DFT results

## ordered Li3As0.5Sb0.5 (P-6m2, hexagonal)
BEEF-vdW results
remark: without LO-TO splitting
maximum zone-center phonon frequency (no LO-TO splitting): 455 cm-1

## In2NiLu6 (P-62m, hexagonal)
GGA-PBEsol results
mean atomic volume: 24.2 Å3/atom

## Sn3Si3C4Ge2 (Pmm2, orthorhombic)
GGA-PBEsol results
mean atomic volume: 16.1 Å3/atom

## C8H7SbS2 (P21, monoclinic)
r2SCAN+D3(BJ) results
hole eff. mass (directional harmonic avg.): 2.298 m_0

## UO2H2 (R-3m, rhombohedral)
SevenNet-l3i5+D3(BJ) (machine-learned potential) results
bulk modulus K: 35 GPa

## AgCaTe2 (P4/mmm, tetragonal)
TPSS results
density of electronic states g(E) within roughly 0.2 eV on either side of the Fermi level: 0.513 states/eV per atom
mean Fermi speed: 5.033 10⁵ m/s

## chalcopyrite AlCuSe2, +3% biaxial strain parallel to (100)
GGA-PBEsol results
mean atomic volume: 21.9 Å3/atom
experimental value: unstrained AlCuSe2 (I-42d): volume = 21.54 Å³/atom (diffraction)

## In2ZnSe4 (P-42m, tetragonal)
B3LYP results
mean atomic volume: 29.2 Å3/atom
experimental value: In2ZnSe4 (I-4): volume = 26.60 Å³/atom (diffraction)

## Ir7Cu (Fm-3m, cubic), -2% biaxial strain parallel to (001)
r2SCAN+SOC results
remark: doubtful: the average over energy may be far from the value at the Fermi level itself, and can even change the other way
density of electronic states g(E) within roughly 0.2 eV on either side of the Fermi level: 1.103 states/eV per atom

## PdCo2Si2 (P4/mbm, tetragonal), +2.4% biaxial strain parallel to (100)
LAK results
density of electronic states g(E) within roughly 0.2 eV on either side of the Fermi level: 0.533 states/eV per atom

## Ag2Al2S3Te (C2)
HSE results
remark: doubtful
hole eff. mass (directional harmonic avg.): 1.200 m_0

## K2AgAuTe2 (C2/m)
DFT-LDA results
mean atomic volume: 31.1 Å3/atom

## Zn3STe2 (P1, triclinic)
r²SCAN results
remark: doubtful
hole eff. mass (directional harmonic avg.): 0.453 m_0

## AuPt3Zr2Hf2 (Pmm2, orthorhombic)
GGA-PBEsol results
mean atomic volume: 18.5 Å3/atom

## Co4MnV5 (P4/mmm, tetragonal)
MACE-MPA-0 (machine-learned potential) results
remark: doubtful: it relaxed to a cell whose proportions differ from the given one's by over 8%
enthalpy of formation: -0.11 eV per atom

## BeHgPbSe4 (I-4)
r2SCAN+D3(BJ) results
remark: doubtful: it includes the strain energy of another functional's geometry
enthalpy of formation: -0.39 eV per atom